Simulation summary

Calculations on a neutral Tl-on-Zr antisite in TlCdZrF7 (space group Cmcm) (40-atom cell) with HSE06 yield a calculated widest DOS gap near the Fermi level EF of 3.930 eV, a calculated HOMO-LUMO gap of 0.392 eV, a net spin magnetisation per cell of 1 μB and a maximum site-projected spin moment of 0.231 μB.

With r2SCAN, we obtain for the (110) surface of Y5PdAl4 (space group P4/mmm) (7.5 Å film) a mean distance to the closest neighbouring atom of 3.050 Å, a z_max − z_min of the slab's atomic positions of 5.455 Å and a min. internuclear distance of 2.816 Å.

With v2-sregTM, we obtain for Sc2RhPd intermetallic (space group No. 123) a density of states within about 0.2 eV of the Fermi energy of 0.545 states/eV per atom and an avg. Fermi velocity vF of 5.343 10⁵ m/s.

With HSE06, we obtain for the (110) surface of NpTe (space group Fm-3m) (8.6 Å film) a net magnetic moment μ of 2.27 μB per atom.

With r2SCAN+SOC, we obtain for a neutral Mg-site vacancy (V_Mg) in B1 Mg1 O3 Rb1 (space group No. 198) (periodic cell with 24 atoms) a net spin magnetisation per cell of 2 μB, a maximum site-projected spin moment of 0.324 μB and a maximum absolute m_orb over all atomic sites of 0.003 μB.

Calculations on Ba1 Ga2 O7 Sb2 (space group No. 155) with TASK yield a calculated E_gap of 4.64 eV.

With r2SCAN, we obtain for a substitutional W impurity at the Si site (W_Si) in tantalum silicide TaSi2 (space group No. 153) (1 out of 18) a unit-cell parameter a of 4.779 Å, a lattice constant c of 6.652 Å, an average of the 14 shortest interatomic distances from the doping site of 2.860 Å and a volume change per atom of 1.458 %.

With r2SCAN+SOC, we obtain for the (100) face of ScPtIn2 intermetallic (space group No. 139) (11.2 Å thick) an electron work function of 4.05 eV.

Calculations on the strontium copper manganese selenide SrCuMnSe3 (space group No. 11) with PBEsol (remark: without LO-TO splitting) yield a highest phonon wavenumber at q = 0 (without LO–TO splitting) of 237 cm-1.

With SevenNet-l3i5 (machine-learned potential), we obtain for a neutral C antisite on the N site (C_N) (site 1 of 4) in C1 N4 Nb2 Zr3 (space group No. 8) (relative to the pure elements, supercell of 30 atoms) an energy of formation of 0.87 eV.

Calculations on a neutral Pt-site vacancy (V_Pt) (next to 6 Ir and 6 Pt) in Ir4Pt5 intermetallic (space group No. 139) (periodic cell with 27 atoms) with r2SCAN yield a density of states within about 0.4 eV of the Fermi energy of 1.248 states/eV per atom.

With HISS, we obtain for CaZn2Ga3 intermetallic (space group No. 191) a density of states within about 0.4 eV of the Fermi energy of 0.276 states/eV per atom.

Calculations on In3GaAl2As5P (space group Cm) with HSE06 yield a volume per atom of 25.0 Å³/atom.

With PBEsol, we obtain for HgZn7S7Te (space group Pm) a formation energy from the elements of -0.66 eV atom⁻¹.

Calculations on a neutral In antisite on the Al site (In_Al) in indium gallium aluminum phosphide InGaAl2P4 (space group No. 25) (periodic cell with 64 atoms) with DD-r2SCANH yield a calculated widest DOS gap near the Fermi level EF of 2.401 eV and a calculated HOMO-LUMO gap of 2.401 eV.

With HSE06, we obtain for Ge1 Si5(001) surface (space group No. 13) (H-capped slab of thickness 12.3 Å) a calculated E_gap of 1.72 eV.

Calculations on the barium copper nickel phosphide Ba2Cu3NiP8 (space group No. 115) with PET-OMat-S (machine-learned potential) yield a Hill shear modulus of 38.33 GPa, an E_Hill of 100.0 GPa, a max. Γ phonon freq. (computed cell) of 462.1 cm-1, an E_mix (ref. BaNi2P4 and BaCu2P4, both I4/mmm) of -0.759 meV atom⁻¹, a ν (Hill average) of 0.304 and an aggregate compressional wave velocity VP of 5.304 km s⁻¹.

With LDA, we obtain for neutral C in an interstitial position (C_i) in zirconium nitride Zr4N3 (space group No. 139) (in the nitrogen-rich limit, using a cell of 35 atoms) (remark: doubtful: it includes the strain energy of another functional's geometry) an energy of formation of -2.59 eV.

Calculations on Ir4SnPb3 intermetallic (space group No. 44) with BEEF-vdW yield a volume per atom of 21.7 Å³/atom.

With BEEF-vdW, we obtain for the (10-10) face of YbNiAl intermetallic (space group No. 189) (17.1 Å thick) an electron work function of 3.03 eV.

With LDA, we obtain for Bi6 S4 Se2 Te3 (space group No. 8) (remark: doubtful: it includes the strain energy of another functional's geometry) an E_mix (ref. Bi2Se2Te and Bi2S2Te, both R-3m) of 0.509 meV atom⁻¹.

With PBEsol, we obtain for La8Ge3AsTe4 (space group R-3m) a density of states within about 0.4 eV of the Fermi energy of 0.291 states/eV per atom.

Calculations on the (010) face of hafnium zirconium germanide HfZrGe2 (space group No. 26) (10.7 Å thick) with r2SCAN+SOC (remark: doubtful: it includes the strain energy of another functional's geometry) yield a surface energy per unit area of 2.20 J/m².

With TASK, we obtain for Ac2MnO2Se2 (space group P-1) a maximum site-projected spin moment of 4.544 μB.

With r2SCAN, we obtain for the (010) face of scandium niobium phosphide ScNbP (space group No. 62) (5.3 Å thick) a surface energy per unit area of 2.16 J/m².

With r2SCAN+rVV10, we obtain for the (11-20) surface of La4Te3S (space group R-3m) (6.5 Å film) an electron work function of 2.64 eV.

With HSE06, we obtain for a substitutional Ta impurity at the Zr site (Ta_Zr) in Br2 Cl4 Rb2 Zr1 (space group No. 87) (1 out of 4) a calculated widest DOS gap near the Fermi level EF of 2.536 eV, a calculated HOMO-LUMO gap of 1.576 eV, a net spin magnetisation per cell of 1 μB and a maximum site-projected spin moment of 0.738 μB. In the lab, undoped Br2 Cl4 Rb2 Zr1 (alloy, Fm-3m) shows an optical gap of 3.78 eV (optical band gap).

With PBEsol, we obtain for a (101) film of Mg2Pt4Pd2B (about 9 Å thick ({111} on the underlying cubic axes), with Hg for the outermost Mg) (remark: doubtful) a density of states within about 0.2 eV of the Fermi energy of 0.572 states/eV per atom.

With HSE12s, we obtain for the lanthanum lutetium scandium oxide La4LuScO9 (space group No. 8) a calculated widest DOS gap near the Fermi level EF of 5.399 eV and a calculated HOMO-LUMO gap of 5.399 eV.

With HSE06, we obtain for LaFeSn3 intermetallic (space group No. 107) a density of states within about 0.4 eV of the Fermi energy of 0.378 states/eV per atom.

Calculations on Ti substituting for Cr in Hf2CrSi2 (space group P4/mbm) (1 in 6) with r2SCAN+rVV10 (remark: doubtful: it includes the strain energy of another functional's geometry) yield a substitution energy E_sub of -0.96 eV.

Calculations on the (101) face of HfPd4Zn5 intermetallic (space group No. 123) (12.1 Å thick) with N12 (remark: doubtful: it includes the strain energy of another functional's geometry) yield a surface energy per unit area of 1.69 J/m².